Simulation summary

ordered GeZr0.5Ti0.5O3 in I4mm / PBEsol / direction-averaged hole mass m_h (harmonic mean) 0.636 m_0
BiSeBr (bismuth selenobromide) in Pnma, in the unit cell of BiSBr / r2SCAN+D3(BJ) / direction-averaged hole mass m_h (harmonic mean) 0.550 m_0
ScCu3Se3 in R-3, at 5 GPa / vdW-DF / direction-averaged hole mass m_h (harmonic mean) 0.314 m_0
ordered In0.25Ga0.25Al0.5N in P-42m, (100) biaxial strain, ε = +1.5% / LDA / direction-averaged hole mass m_h (harmonic mean) 0.492 m_0 / strain energy per atom 3.642 meV/atom / average in-plane stress (tensile positive) 3.402 GPa
monoclinic nickel diphosphide in C2/c / r²SCAN (remark: doubtful) / direction-averaged hole mass m_h (harmonic mean) 0.263 m_0
monoclinic indium monoselenide / PBE+D3(BJ) / direction-averaged hole mass m_h (harmonic mean) 0.249 m_0; vs lab value: InSe (3-layer polytype, R3m): hole mass 0.73 m_e (in the basal plane, photoluminescence of acceptor levels)
In3Al3P4As2 in Cm, +1.6% biaxial strain in the (010) plane / PBEsol+D3 / direction-averaged hole mass m_h (harmonic mean) 0.232 m_0
BiLiO6SnTi in R3, +2.25% axial strain along [11-20] at fixed cross-section / r²SCAN (remark: doubtful) / direction-averaged hole mass m_h (harmonic mean) 2.504 m_0
ordered WS0.5Se0.5Te in P3m1, under an applied pressure of 2 GPa / r2SCAN+rVV10 / direction-averaged hole mass m_h (harmonic mean) 0.828 m_0
ordered Sn0.5Si0.5O2 in F-43m, under an applied pressure of 2 GPa / PBE+D3 (remark: doubtful) / direction-averaged hole mass m_h (harmonic mean) 2.123 m_0
ordered Ge0.1875Si0.8125 in Cm, +1.6% equibiaxial strain in (001), other strain components zero / PBEsol / direction-averaged hole mass m_h (harmonic mean) 0.181 m_0
GePbSSe in Pmc21, (010) biaxial strain, ε = -0.5% / PBEsol (remark: doubtful) / direction-averaged hole mass m_h (harmonic mean) 0.457 m_0
Na2SiO3 in Cmc21, +2% biaxial strain in the (010) plane, other dimensions held / r2SCAN+D4 (remark: doubtful) / direction-averaged hole mass m_h (harmonic mean) 3.375 m_0
AlVO4 (aluminum vanadate) in I-4m2, (100) biaxial strain, ε = +0.5% / PW91 / direction-averaged hole mass m_h (harmonic mean) 1.957 m_0 / strain energy per atom 0.522 meV/atom / average in-plane stress (tensile positive) 1.586 GPa
MgZn4O5 in R3m / PBE / direction-averaged hole mass m_h (harmonic mean) 0.569 m_0
NbVO5 in Cm, -3.6% biaxial strain in the (001) plane, other dimensions held / PBEsol (remark: doubtful) / direction-averaged hole mass m_h (harmonic mean) 1.966 m_0